Computed values

When K₃CuO₂F₂ (Immm) is calculated with HSE06 hybrid DFT, the theoretical E_g (direct) is 3.36 eV. When RaAg2GeS4 (I222) is calculated with HSE06 hybrid DFT, the theoretical E_g (direct) is 1.98 eV. When Y₃ONS₂ (R3m) is calculated with HSE06 hybrid DFT, the theoretical E_g (direct) is 2.44 eV, the ρ is 4.54 g/cm³ and the decomposition energy ΔE_d (compound minus competing phases) is 59 meV atom⁻¹. When K2Li2BaBi2 (R-3m) is calculated with HSE06+D3, the theoretical E_g (direct) is 1.13 eV and the ρ is 4.88 g/cm³. When Ge₅As₄P₂₅ (P1̄) is calculated with HSE06 hybrid DFT, the theoretical E_g (direct) is 0.84 eV and the theoretical E_g^SOC is 0.84 eV. When NiPtS₂Cl₂ (P2/m) is calculated with HSE06 hybrid DFT, the theoretical E_g (direct) is 1.86 eV. When monoclinic PdSe₂ is calculated with HSE06 hybrid DFT, the theoretical E_g (direct) is 1.02 eV, the ρ is 6.90 g/cm³ and the decomposition energy ΔE_d (compound minus competing phases) is 36 meV atom⁻¹. In the lab, PdSe2 (distorted pyrite-type orthorhombic, Pbca) shows a density of 6.77 g/cm³. We ran HSE06 hybrid DFT on Hg₃W₄Mo₂Se₁₂ (C2/m) and found that its theoretical E_g (direct) is 0.96 eV. When AgNbN₂ (R3̄m) is calculated with HSE06 hybrid DFT, the theoretical E_g (direct) is 1.75 eV. We ran HSE06 hybrid DFT on LiGaO₂ (I4̄2d) and found that its theoretical E_g (direct) is 5.07 eV, its ρ is 4.19 g/cm³ and its decomposition energy ΔE_d (compound minus competing phases) is 18 meV atom⁻¹. As measured, LiGaO2 (orthorhombic, Pna21) has a band gap of 5.6 eV. As measured, LiGaO2 (orthorhombic, point group mm2, Pna21) has a density of 4.187 g/cm³ (single crystal). We ran HSE06 hybrid DFT on ternary skutterudite Ge₃Ir₂Se₃ and found that its theoretical E_g (direct) is 1.44 eV. When ordered Cd₀.₇₅Zn₀.₂₅S (P6₃mc) is calculated with r2SCAN+rVV10, the theoretical E_g (direct) is 1.78 eV. We ran HSE06 hybrid DFT on ordered CsSn₀.₅Ge₀.₅ (I4̄c2) and found that its theoretical E_g (direct) is 1.32 eV and its theoretical E_g^SOC is 1.31 eV. When AcAs (Fm3̄m) is calculated with HSEsol, the theoretical E_g (direct) is 0.58 eV, the ρ is 7.73 g/cm³ and the decomposition energy ΔE_d (compound minus competing phases) is -396 meV atom⁻¹. We ran PBE0 on KNbB₂O₆ (Pmn2₁) and found that its theoretical E_g (direct) is 6.04 eV and its ρ is 3.01 g/cm³. When AlH3 (R-3c) is calculated with HSE06 hybrid DFT, the theoretical E_g (direct) is 3.59 eV. Experimentally, it has an optical gap of 3.72 eV (powder, UV-vis diffuse reflectance absorption edge). We ran GGA-PBEsol on reidite (ZrSiO4) (I41/a) and found that its theoretical E_g (direct) is 4.33 eV. When chalcopyrite LiInTe₂ is calculated with HSE06 hybrid DFT, the theoretical E_g (direct) is 2.31 eV. Experiment gives LiInTe2 (I-42d) a band gap of 1.46 eV (chalcopyrite). When cristobalite-like GeSe₂ (I4̄2d) is calculated with HSE06 hybrid DFT, the theoretical E_g (direct) is 2.71 eV and the theoretical E_g^SOC is 2.30 eV. When GeSe2 (P21/c) is measured, the band gap is 2.5 eV (crystalline). When GeSe2 (amorphous) is measured, the optical gap is 2.1 eV (298 K). When LuPaO₄ (P4/mmm) is calculated with HSE06 hybrid DFT, the theoretical E_g (direct) is 4.25 eV, the ρ is 10.44 g/cm³ and the decomposition energy ΔE_d (compound minus competing phases) is -119 meV atom⁻¹. When SrZnSn₂O₆ (R3) is calculated with HSE06 hybrid DFT, the theoretical E_g (direct) is 3.61 eV, the theoretical E_g^SOC is 3.48 eV, the ρ is 6.27 g/cm³ and the decomposition energy ΔE_d (compound minus competing phases) is 78 meV atom⁻¹. We ran HSE06 hybrid DFT on GeWO4 (C2/m) and found that its theoretical E_g (direct) is 1.59 eV. We ran HSE06 hybrid DFT on Sr₂AgHg₂(AsO₄)₃ (I4₁/acd) and found that its theoretical E_g (direct) is 2.62 eV. We ran HSE06 hybrid DFT on Ca2Mg2AlON3 (P3m1) and found that its theoretical E_g (direct) is 2.30 eV, its ρ is 3.07 g/cm³ and its decomposition energy ΔE_d (compound minus competing phases) is 122 meV atom⁻¹. When NiAs-type MnSe is calculated with HSE06 hybrid DFT, the theoretical E_g (direct) is 2.65 eV and the theoretical E_g^SOC is 2.00 eV. As measured, MnSe (F-43m) has a band gap of 3.4 eV (film). As measured, MnSe (NaCl type, Fm-3m) has a band gap of 2.5 eV. We ran HSE06 hybrid DFT on B₃AsSe₂ (P3m1) and found that its theoretical E_g (direct) is 2.87 eV. When Ba₁₁InSb₃As₆ (Iba2) is calculated with r2SCAN meta-GGA, the theoretical E_g (direct) is 1.13 eV. When orthorhombic La₂TiO₅ is calculated with HSE06 hybrid DFT, the theoretical E_g (direct) is 5.33 eV, the theoretical E_g^SOC is 5.19 eV, the ρ is 5.47 g/cm³ and the decomposition energy ΔE_d (compound minus competing phases) is -38 meV atom⁻¹. Experiment gives it a density of 5.5 g/cm³. When ordered Hf₀.₅Zr₀.₅O₂ (Pmma) is calculated with PBE0, the theoretical E_g (direct) is 6.45 eV, the ρ is 6.53 g/cm³ and the decomposition energy ΔE_d (compound minus competing phases) is 17 meV atom⁻¹. We ran HSE06 hybrid DFT on Mn₄Sb₂S₇ (P1̄) and found that its theoretical E_g (direct) is 1.46 eV. When Ba₂AlNbO₆ (Fm3̄m) is calculated with HSE06 hybrid DFT, the theoretical E_g (direct) is 4.49 eV. When LiGaGe₂Si₅As₂ (P31m) is calculated with HSE06 hybrid DFT, the theoretical E_g (direct) is 1.52 eV.